triclinic MnAs4 (P-1, #2) by PBEsol -> density 6.633 g/cm³, mean distance to the nearest neighbour 2.346 Å, lattice constant a 5.517 Å, lattice constant b 6.206 Å, lattice constant c 6.238 Å, mean distance from the As site to its 4 nearest neighbours 2.438 Å
orthorhombic Fe2PtNi5 (Pmmm, #47) by SevenNet-0 (machine-learned potential) -> bulk modulus 183 GPa
monoclinic ordered PbS0.5Te0.25Se0.25 (Pm, #6) by PBE (remark: doubtful) -> electron effective mass 1.04 m_e
trigonal Sr3Nb2CrO9 (P-3m1, #164) by r2SCAN -> magnetic moment 0.13 μB/atom
orthorhombic ordered GaP0.25As0.75 (Amm2, #38), +3% (001) biaxial strain, out-of-plane dimension fixed by PBE0@PBE -> computed band gap 1.62 eV [measured: GaP0.25As0.75 (alloy, F-43m): band gap = 1.72 eV (film, photoluminescence)]
trigonal MgAl2CGe (P3m1, #156), P = 6 GPa by BLYP -> volume 15.4 Å³/atom
Y2S3, two-dimensional (2D) nanosheet, using the Y2Se3 cell parameters by HSE06@PBE -> computed band gap 3.67 eV
cubic NaLiSiH6 (F-43m, #216), -0.5% axial strain in the [111] direction by PET-OMAD-S (machine-learned potential) -> volume 9.6 Å³/atom
cubic TaMnNiAl (F-43m, #216) by r2SCAN (remark: doubtful: it includes the strain energy of another functional's geometry) -> formation energy -0.26 eV/atom
orthorhombic SbNbCl4I4 (Cmmm, #65) by PBE+D3(BJ) -> volume 31.5 Å³/atom
monoclinic ordered IrNiSi0.5Ge1.5 (Pm, #6), biaxially strained by +1% in the (001) plane by PET-OMAD-S (machine-learned potential) -> energy relative to the unstrained cell 2.131 meV/atom, mean in-plane stress, positive in tension 2.394 GPa
Al3InP4 (Amm2), Ima2 order by MACE-MPA-0 (machine-learned potential) -> volume 22.1 Å³/atom
orthorhombic MnCd3SeTe3 (Amm2, #38), P = 4 GPa by PBE -> largest spin moment on one atom 4.086 μB
MgZn3S2Se2 (P3m1) by rSCAN -> hole mass (harmonic mean over directions) 0.468 m_e
HfTi3N4 (Cmmm), -1% biaxial strain in the (001) plane by PBEsol -> longest distance from Hf to its first shell of neighbours 2.175 Å, strain normal to the (001) plane 0.665 %
rutile-type RuO2, P = 9 GPa by LAK -> computed band gap 0.00 eV [measured: RuO2 (P42/mnm) at ambient pressure: band gap = 0 eV (a metal, no gap)]
trigonal ordered MgS0.5Se0.5 (P3m1, #156) by PBE0@PBE -> computed smallest direct gap 4.274 eV
FePd3B4 (Pm) by PET-OMat-S (machine-learned potential) -> bulk modulus 195 GPa
tetragonal ZnAl2SiO6 (I4/m, #87) by r2SCAN+D3(BJ) -> electron effective mass 0.35 m_e
trigonal Hg3In2S6 (P3m1, #156) by LDA -> volume 23.8 Å³/atom
monoclinic PtPdNi2Ge4 (Pm, #6) by PBEsol -> formation energy -0.44 eV/atom
monoclinic ScGaSi2O7 (C2, #5), using the ScInSi2O7 cell parameters by PBE (remark: doubtful) -> hole mass (harmonic mean over directions) 2.350 m_e
orthorhombic ordered Zr0.5Ti0.5WSi2 (Pmm2, #25) by LDA -> volume 15.2 Å³/atom
monoclinic ordered LaCl1.5Br1.5 (Pm, #6) by PBEsol -> shortest distance from Br to its first shell of neighbours 3.046 Å, longest distance from Br to its first shell of neighbours 3.691 Å
trigonal GeSi2 (P-3m1, #164), +2% (0001) biaxial strain, out-of-plane dimension fixed by r2SCAN -> hole mass (harmonic mean over directions) 0.204 m_e, energy relative to the unstrained cell 11.55 meV/atom, mean in-plane stress, positive in tension 4.192 GPa
rhombohedral Ba2SbTaO6 (R-3, #148) by MACE-MPA-0 (machine-learned potential) -> volume 15.8 Å³/atom
rhombohedral ordered Si0.5Sn0.5 (R-3m, #166) by PET-OMAD-S (machine-learned potential) -> volume 26.5 Å³/atom
Ga4TeSe3 (P3m1) by PBE+rVV10L -> computed smallest direct gap 0.446 eV
tetragonal PtNiGa2 (P4/mmm, #123), biaxially strained by +1.2% in the (001) plane by PBE -> density of states within about 0.2 eV of the Fermi level 0.468 states/eV per atom
monoclinic Al4PN3 (Cm, #8) by MACE-MPA-0 (machine-learned potential) -> lowest optical phonon at the zone centre (negative if imaginary) 153.7 cm⁻¹
rhombohedral ScAlBi2 (R3m, #160) by HSE06 -> computed band gap 0.77 eV
trigonal SnSSe (P-3m1, #164), using the WSSe cell parameters by PBE+D3(BJ) -> computed band gap 0.00 eV [measured: SnSSe (alloy, P-3m1): band gap = 1.59 eV (nanostructure, diffuse reflectance)]